DFT results

We ran r2SCAN+D3(BJ) on C9H5N [No. 2] and found that its formation energy per atom is 0.27 eV atom⁻¹.

We ran rSCAN on CaMgLa2O5 [Immm] and found that its volume per atom is 14.7 A^3/atom.

When a sheet of Ge2SeTe (-1.5% biaxial strain in its plane) is calculated with vdW-DF-cx (remark: doubtful), the E_vac − E_VBM is 4.21 eV.

We ran DFT (PBEsol) on MnFe3 [No. 123] and found that its volume per atom is 10.8 A^3/atom.

When ZrTiVN3 [No. 156] is calculated with DFT (PBEsol), the volume per atom is 9.9 A^3/atom.

When La3Au2Sn4 [No. 12] is calculated with HSE06 hybrid DFT, the calculated VBM–CBM gap is 0.00 eV.

When Hg5Se4Te [R3m] (+3% biaxial strain in the (0001) plane) is calculated with r2SCAN meta-GGA, the lattice parameter a is 4.569 Å, the unit cell dimension c is 52.93 Å, the ρ_calc is 7.531 g/cm³, the mean nearest-neighbour (NN) spacing is 2.709 Å, the shortest Te–X distance (X in the first shell) is 2.820 Å and the maximum first-shell Te–neighbour separation r_max is 2.851 Å.

We ran PBEsol+DMFT on Ag4Co3IrTe8 [No. 166] (-3% biaxial strain in the (0001) plane, other dimensions held) and found that its largest lasting magnetic moment of any d shell in the paramagnetic regime is 0.170 Bohr magnetons, its largest instantaneous d-shell magnetic moment is 1.302 Bohr magnetons and its ratio of the quasiparticle effective mass to the band mass is 1.178.

When CaAg [No. 221] is calculated with DFT (PBEsol), the electronic DOS in a window of about ±0.2 eV centered on the Fermi energy is 0.747 states/eV per atom, the avg. Fermi velocity vF is 6.299 10⁵ m/s, the Voigt–Reuss–Hill shear modulus is 19.23 GPa, the Hill Young's modulus EH is 50.11 GPa, the single-crystal elastic constant C11 is 61.24 GPa and the single-crystal elastic constant C12 is 32.90 GPa.

When PbBr4 [No. 15] (at 8 GPa) is calculated with PET-OMat-S+D3(BJ) (machine-learned potential), the volume per atom is 25.8 A^3/atom.

When MgZrZn [No. 129] (+1.5% shear strain between [100] and [001]) is calculated with HSE06 hybrid DFT, the calculated VBM–CBM gap is 0.00 eV.

When a two-dimensional crystal of BiOI (+2.25% biaxial strain in its plane) is calculated with r2SCAN meta-GGA, the orientationally averaged effective hole mass (harmonic average) is 0.552 m_0, the E_strained − E_unstrained is 9.430 meV per atom and the mean normal membrane stress (tension positive) is 2.566 N/m.

When Mg4NiPtS8 [No. 12] (+1.6% uniaxial strain along [100], other dimensions held) is calculated with HSE06 hybrid DFT, the calculated VBM–CBM gap is 0.00 eV.

As measured, unstrained K2Ga2As3 (P21/c) has a volume of 25.95 Å³/atom (diffraction). We ran PET-OMAD-S (machine-learned potential) on K2Ga2As3 [No. 14] (+2.25% uniaxial strain along [100]) and found that its volume per atom is 26.1 A^3/atom.

We ran rVV10 on C6H6S6 [No. 14] (+2.4% uniaxial strain along [010]) (remark: doubtful) and found that its orientationally averaged effective hole mass (harmonic average) is 3.727 m_0.

When MnPt9Au2 [No. 123] is calculated with DFT (PBEsol), the volume per atom is 15.1 A^3/atom.

When SiSn [No. 82] (+1.6% biaxial strain in the (001) plane, other dimensions held) is calculated with r2SCAN meta-GGA, the orientationally averaged effective hole mass (harmonic average) is 0.105 m_0, the E_strained − E_unstrained is 6.104 meV per atom and the average in-plane stress (tensile positive) is 2.209 GPa.

We ran r2SCAN meta-GGA on SrCdGeSe4 [Ama2] and found that its formation energy per atom is -1.06 eV atom⁻¹.

As measured, unstrained CaAg2 (Imma) has a volume of 23.05 Å³/atom (diffraction). We ran DFT (PBEsol) on CaAg2 [No. 74] (-2% biaxial strain in the (001) plane) and found that its volume per atom is 21.9 A^3/atom.

When InGa5AsSb5 [P3m1] (+2.4% uniaxial strain along [0001]) is calculated with PET-OMat-S (machine-learned potential), the volume per atom is 30.4 A^3/atom.

We ran optB88-vdW on AgAuZnSiS4 [No. 82] (+1% biaxial strain in the (001) plane) and found that its electron effective mass m* is 0.17 m_0.

We ran SevenNet-l3i5 (machine-learned potential) on TiIr3Ga2 [No. 123] (at 5 GPa) and found that its Voigt–Reuss–Hill shear modulus is 48.66 GPa, its Hill Young's modulus EH is 137.0 GPa, its single-crystal elastic constant C11 is 315.3 GPa, its single-crystal elastic constant C12 is 216.2 GPa, its single-crystal elastic constant C13 is 213.5 GPa and its single-crystal elastic constant C33 is 301.2 GPa.

We ran r2SCAN meta-GGA on Cd2Pb [No. 225] and found that its formation energy per atom is 0.12 eV atom⁻¹.

We ran PET-OMAD-S+D3(BJ) (machine-learned potential) on SrGa2P2 [P63/mmc] and found that its volume per atom is 21.1 A^3/atom.

We ran BEEF-vdW on Zr4CoNiGe2Si2 [No. 8] (remark: doubtful: it includes the strain energy of another functional's geometry) and found that its formation energy per atom is -0.83 eV atom⁻¹.

We ran HSE06 hybrid DFT on CrMoP2 [No. 187] (P-6m2 order with 6% unlike pairs) and found that its electronic DOS in a window of about ±0.4 eV centered on the Fermi energy is 0.320 states/eV per atom.

When Cs2InSb [No. 11] is calculated with RS-DDH, the calculated VBM–CBM gap is 0.95 eV.

We ran HSE06 hybrid DFT on CaIn5O8 [No. 216] (at 15 GPa) and found that its calculated VBM–CBM gap is 0.00 eV.

We ran DFT (PBEsol) on AgCu3 [Pmmn] and found that its electronic DOS in a window of about ±0.2 eV centered on the Fermi energy is 0.294 states/eV per atom.

We ran DFT (PBEsol) on MgZrGa6 [No. 12] (C2/m order) and found that its formation energy per atom is -0.29 eV atom⁻¹.

We ran SevenNet-0 (machine-learned potential) on NbCu7 [No. 225] (+1.6% biaxial strain in the (001) plane, other dimensions held) and found that its E_strained − E_unstrained is 4.083 meV per atom and its average in-plane stress (tensile positive) is 3.034 GPa.

When RbAlS2 [No. 15] is calculated with r2SCAN0, the energy at which optical absorption first reaches 10 per micrometre is 6.266 eV, the reflectivity R(λ = 589 nm) is 8.825 %, the index of refraction at 589 nm is 1.845, the absorption index k at 589 nm is 0.000, the index of refraction at 193 nm is 2.487 and the absorption index k at 193 nm is 0.191.